Within r2SCAN+U, ZnCoFe4O8 (space group R3m) is found to have a magnetization M of 0.9 Bohr magnetons per atom. Measurements on Co0.5Zn0.5Fe2O4 (alloy, Fd-3m) find a saturation moment per atom of 0.8286 μB (nanostructure, 4 K, VSM to 10 T).

The (310) surface of A15 Ti3Ir (space group Pm-3n) was studied in DFT-PBEsol, where its work function Φ equals 3.8 eV.

BaMg2S3 (space group Immm) was studied in the RPA on formation and cohesion (on r2SCAN's orbitals), where its atomisation energy per atom within the random phase approximation (RPA) equals 4.08 eV atom⁻¹ and its RPA formation energy equals -1.95 eV atom⁻¹.

HoFeAl5 (space group P4/mmm) was studied in DFT (r2SCAN), where its compression modulus equals 92 GPa.

cesium aluminate (CsAlO2) (space group Fd-3m) was studied in hybrid DFT (HSE06), where its calculated minimum direct band gap equals 6.15 eV.

The (11-20) surface of CdMnTe2 (space group R3m) was studied in r2SCAN+rVV10, where its surface energy γ equals 0.4 J/m2.

Within r2SCAN+rVV10, Ca5Bi2Se2S6 (space group P-3m1) is found to have a modulus of elasticity in shear of 29 GPa and a Young's modulus (Y) of 73 GPa.

YMg3Pd (space group P21/m) was studied in DFT (r2SCAN), where its magnetization M equals 0.0 Bohr magnetons per atom.

SnGeO4 (space group P2/c) was studied in DFT (r2SCAN), where its mass density equals 6.77 g/cc, its energy relative to competing phases equals 35 meV per atom and its energy of cohesion equals 4.89 eV atom⁻¹.

Within a photovoltaic cell's simulation (drift-diffusion, with HSE06's gap and AMSET on r2SCAN's bands), SmHO (space group F-43m) is found to have a laser power converter efficiency at a wavelength of 405 nm of 0.00 %.

Within DFT (r2SCAN), RbNi4Sb12 (space group Im-3) is found to have a magnetization M of 0.0 Bohr magnetons per atom.

vanadium(III) oxide (V2O3) (space group Ibca) was studied in r2SCAN+U (remark: the magnetic order is undecided), where its magnetization M equals 0.0 Bohr magnetons per atom.

AgRh(SO4)2 (space group C2/m) was studied in r2SCAN+rVV10, where its modulus of elasticity in shear equals 32 GPa and its Young's modulus (Y) equals 83 GPa.

Ca2Zn(PO4)2·2H2O (space group P-1) was studied in r2SCAN+rVV10, where its formation energy equals -2.3 eV atom⁻¹.

ScInTe3 (space group Cmc21) was studied in r2SCANh, where its calculated E_g equals 1.4 eV.

Cu2CoTeO6 (space group I212121) was studied in r2SCAN+DMFT at 600 K, where its share of the density of states projected onto magnetic ions at the poorer gap edge in dynamical mean-field theory (0 if there is no gap or a wide band sets it) equals 0.00 %.

Within r2SCAN+rVV10, BaMnC (space group P4/nmm) is found to have a formation energy of 0.0 eV atom⁻¹.

Within derived from the RPA on the volume (on r2SCAN's orbitals), WIr2 (space group Pnma) is found to have a mass density ρ within the random phase approximation (RPA) of 21.40 g/cc.

Within the RPA on formation and cohesion (on r2SCAN's orbitals), AuGa2 (space group Fm-3m) is found to have an atomisation energy per atom within the random phase approximation (RPA) of 3.09 eV atom⁻¹ and a RPA formation energy of -0.174 eV atom⁻¹.

Pd3S (space group Cmcm) was studied in PBEsol+DMFT at 600 K with a fixed double counting, where its share of the density of states projected onto magnetic ions at the poorer gap edge in dynamical mean-field theory (0 if there is no gap or a wide band sets it) equals 0.00 %.

Within DFT (r2SCAN), TiGeSi (space group Fdd2) is found to have a compression modulus of 135 GPa.

Within DFT (r2SCAN), Sc2Fe3Ga4 (space group Cmc21) is found to have a current spin polarization along the optimal direction of 7 %, a largest altermagnetic splitting between spin-up and spin-down bands of 0.27 eV, a mean altermagnetic band splitting of 0.034 eV and an energy gain of the most stable altermagnetic configuration over the lowest non-altermagnetic one of 0.0 meV per magnetic atom.

Within DFT (r2SCAN), the (10-10) surface of Hf5CuSn3 (space group P63/mcm) is found to have a work function Φ of 4.4 eV.

L11 PtCu (space group R-3m) was studied in DFT (r2SCAN), where its mass density equals 15.77 g/cc, its energy relative to competing phases equals -24 meV per atom, its energy of cohesion equals 4.97 eV atom⁻¹ and its DOS(E_F) equals 0.38 per eV per atom. Experiment gives PtCu (hongshiite, R-3m) a density of 15.63 g/cm³.